TaNbC2 (No. 187) | PET-OMAD-S (machine-learned potential) (remark: without LO-TO splitting) | highest zone-center phonon: 690 cm-1
ReNi2Si (No. 225) | GGA-PBEsol | density of states within about 0.2 eV of the Fermi level: 1.180 states/eV per atom | mean Fermi velocity: 2.540 10⁵ m/s | spin polarisation near the Fermi level: -3.16 %
chromium mononitride (No. 139), +2.4% biaxial strain in the (001) plane, other dimensions held | LDA (remark: doubtful: the average over energy may be far from the value at the Fermi level itself, and can even change the other way) | density of states within about 0.4 eV of the Fermi level: 0.778 states/eV per atom
L12-ordered Fe3Pd, at 3 GPa, started as Pm-3m | GGA-PBE | density of states within about 0.2 eV of the Fermi level: 1.097 states/eV per atom | mean Fermi velocity: 2.850 10⁵ m/s | spin polarisation near the Fermi level: -75.29 % | largest spin moment on one atom: 2.699 μB
InNbP2I2 (No. 10), at 3 GPa | PBE+D3(BJ) | density of states within about 0.2 eV of the Fermi level: 0.495 states/eV per atom
Sc2YAlO6 (No. 187), on the lattice of Sc2InAlO6 | r²SCAN | calculated smallest direct gap: 4.028 eV
Mo2SSe3 (No. 156), -1.5% biaxial strain in the (0001) plane | PBE+D3(BJ) (remark: without LO-TO splitting) | highest zone-center phonon: 438 cm-1
InGaSb2 (No. 156), on the lattice of InAlSb2 | r²SCAN | mean distance to the nearest neighbour: 2.715 Å | mean distance from the Ga site to its 4 nearest neighbours: 2.710 Å
VNiSi (No. 216) | SevenNet-l3i5 (machine-learned potential) | shear modulus (Hill average): 50.52 GPa | Young's modulus (Hill average): 142.5 GPa | elastic constant C11: 318.3 GPa | elastic constant C12: 239.0 GPa | elastic constant C44: 59.43 GPa
CsPbClBr2 (No. 123), at 1.5 GPa | GGA-PBE | volume: 38.7 Å³/atom
hafnium nitride bromide (No. 59), at 6 GPa | LDA | calculated band gap: 2.05 eV
Pt3NiSi4 (Pm), +2% biaxial strain in the (001) plane, other dimensions held | GGA-PBE | mean distance to the nearest neighbour: 2.407 Å | shortest distance from Si to its first shell of neighbours: 2.380 Å | longest distance from Si to its first shell of neighbours: 2.819 Å
TiAl (Cmcm) | LDA | calculated band gap: 0.00 eV [experiment: TiAl (P4/mmm): band gap = 0 eV (metallic, no gap)]
RbLiSr2Cl6 (No. 123), at 3 GPa | PW91 | electron effective mass: 0.56 m_e
InGaN2 (No. 156) | GGA-PBEsol | lattice constant a: 3.351 Å | lattice constant c: 5.493 Å | density: 6.608 g/cm³ | mean distance to the nearest neighbour: 1.993 Å
AlB3As4 (No. 44) | r2SCAN+D3(BJ) | calculated band gap: 0.84 eV
NaBa2Ta3O10 (P4/mmm) | SevenNet-l3i5+D3(BJ) (machine-learned potential) (remark: without LO-TO splitting) | highest zone-center phonon: 914 cm-1
Pb2SnTiO6 (No. 99) | MACE-MPA-0 (machine-learned potential) | elastic constant C44: 17.84 GPa | Poisson's ratio (Hill average): 0.318 | longitudinal speed of sound in a polycrystal: 3.935 km/s | transverse speed of sound in a polycrystal: 2.033 km/s | elastic Debye temperature: 276.0 K
Cd2SnSe2Te (No. 156), at 6 GPa | GGA-PBE | lattice constant a: 4.102 Å | lattice constant c: 9.967 Å | density: 7.192 g/cm³ | mean distance to the nearest neighbour: 2.854 Å | shortest distance from Sn to its first shell of neighbours: 2.917 Å | longest distance from Sn to its first shell of neighbours: 3.032 Å
GaVS4 (No. 65) | GGA-PBEsol | volume: 18.5 Å³/atom
rock salt titanium monocarbide, +2% uniaxial strain along [001] | GFN1-xTB (tight binding) | energy relative to the unstrained cell: 4.218 meV/atom | uniaxial stress, positive in tension: 6.592 GPa
rock salt hafnium monocarbide, -1% biaxial strain in the (001) plane | GGA-PBE (remark: without LO-TO splitting) | highest zone-center phonon: 457 cm-1
Hf3NbO8 (No. 221) | PBE+U (remark: doubtful) | density of states within about 0.4 eV of the Fermi level: 0.332 states/eV per atom
Cu2Sb-type MnAlGe (P4/nmm), -2% uniaxial strain along [001] | PET-OMat-S (machine-learned potential) | energy relative to the unstrained cell: 3.970 meV/atom | uniaxial stress, positive in tension: -4.322 GPa